## Ag3IBr2 (P-3m1)
GFN1-xTB (tight binding) results
elastic constant C33: 61.35 GPa
elastic constant C44: 16.48 GPa

## Sn3HfO8 (Cmmm)
PBE results
formation energy: -2.10 eV/atom

## ZrZn2Al (P4/mmm)
rSCAN results
remark: doubtful: it includes the strain energy of another functional's geometry
formation energy: -0.44 eV/atom

## KBiTi2Se6 (P4/mmm)
PBE results
density: 5.280 g/cm³
mean distance to the nearest neighbour: 2.694 Å
lattice constant a: 5.146 Å
lattice constant c: 9.710 Å
mean distance from the Ti site to its 6 nearest neighbours: 2.546 Å

## ordered W0.75Mo0.25Se2 (Imm2)
PBE+D3(BJ) results
volume: 19.8 Å³/atom

## MgGe2SnO5 (P3m1)
optB88-vdW results
formation energy: -1.54 eV/atom

## ordered W0.5Mo0.5STe (P-6m2), +3.6% shear strain between [11-20] and [1-100]
rev-vdW-DF2 results
energy relative to the unstrained cell: 3.849 meV/atom
shear stress: 2.066 GPa

## MoReS3Se (Pm), +1% biaxial strain in the (001) plane
r²SCAN results
density of states within about 0.4 eV of the Fermi level: 0.410 states/eV per atom

## Cr2CO (P-6m2)
WC results
remark: doubtful
density of states within about 0.2 eV of the Fermi level: 0.788 states/eV per atom
mean Fermi velocity: 3.460 10⁵ m/s

## Al6NP3Sb2 (P3m1), at 1.5 GPa
r²SCAN results
lattice constant a: 3.885 Å
lattice constant c: 19.31 Å
density: 3.371 g/cm³
mean distance to the nearest neighbour: 2.308 Å
shortest distance from Sb to its first shell of neighbours: 2.535 Å
longest distance from Sb to its first shell of neighbours: 2.647 Å

## pyrite-type HInO2, started as Pa-3
SevenNet-l3i5 (machine-learned potential) results
energy relative to the Pmn21 structure: 44.20 meV/atom

## NaAgS (Pnma), at 8 GPa
PBE results
calculated smallest direct gap: 0.246 eV

## V2MnFe (P4/mmm)
vdW-DF-C09 results
magnetic moment: 0.12 μB/atom

## InGaAsBi (Pmm2)
SCAN results
remark: doubtful
density of states within about 0.2 eV of the Fermi level: 0.068 states/eV per atom

## ordered Na0.5Li0.5NbO3 (R32)
HSE06@PBE results
calculated band gap: 4.27 eV

## V5O12 (C2), on the lattice of Nb5O12
r²SCAN results
magnetic moment: 0.06 μB/atom

## Pb3Ge3WO12 (R3), -1% biaxial strain in the (0001) plane
PBEsol results
volume: 16.9 Å³/atom

## PbHgSeTe (Pmm2)
r²SCAN results
remark: doubtful: it includes the strain energy of another functional's geometry
formation energy: -0.24 eV/atom

## Li2PdAl (F-43m)
LDA results
volume: 13.3 Å³/atom
observed: volume 13.72 Å³/atom (diffraction)

## MnSiO3 (R3c), at 2.5 GPa
r²SCAN results
calculated band gap: 3.63 eV

## ZnGeN2 (R3m), -1.6% biaxial strain in the (0001) plane
PBEsol results
strain normal to the (0001) plane: 0.869 %

## Si2GeO6 (C2), -0.8% biaxial strain in the (010) plane
r²SCAN results
calculated band gap: 5.23 eV

## ordered Sr0.5Ca0.5TiO3 (Cmmm), -1% biaxial strain in the (001) plane
PBE results
volume: 11.8 Å³/atom

## La2ScFeO6 (P4/mmm)
PBE results
remark: doubtful
magnetic moment: 0.23 μB/atom

## hexagonal La2O3 (P-3m1), -1.5% uniaxial strain along [1-100]
HSE06@PBE results
calculated band gap: 5.67 eV
observed: unstrained La2O3 (hexagonal, P-3m1): band gap 5.8 eV

## hexagonal Laves phase HfFe2
PBE results
volume: 14.1 Å³/atom

## ordered GeS0.25Se0.75 (Cc)
HSE06@PBE results
calculated band gap: 1.43 eV
observed: GeS0.25Se0.75 (alloy, Pnma): band gap 1.27 eV (nanostructure, diffuse reflectance)

## FePdNi (Imm2)
PBEsol results
longest distance from Fe to its first shell of neighbours: 2.791 Å

## CuAl3 (R-3m)
LDA results
density of states within about 0.2 eV of the Fermi level: 0.359 states/eV per atom

## Ta4Nb4As3P5 (Pm)
PET-MAD-S 1.6 (machine-learned potential) results
formation energy: -0.93 eV/atom

## Sb2SeTe2, two-dimensional structure, +2.4% biaxial strain in its plane
PET-MAD-S 1.6 (machine-learned potential) results
energy relative to the unstrained cell: 7.818 meV/atom
mean in-plane stress, positive in tension: 1.607 N/m

## BaSr2Ti3O9 (P-3m1)
PBEsol results
remark: doubtful
hole mass (harmonic mean over directions): 1.125 m_e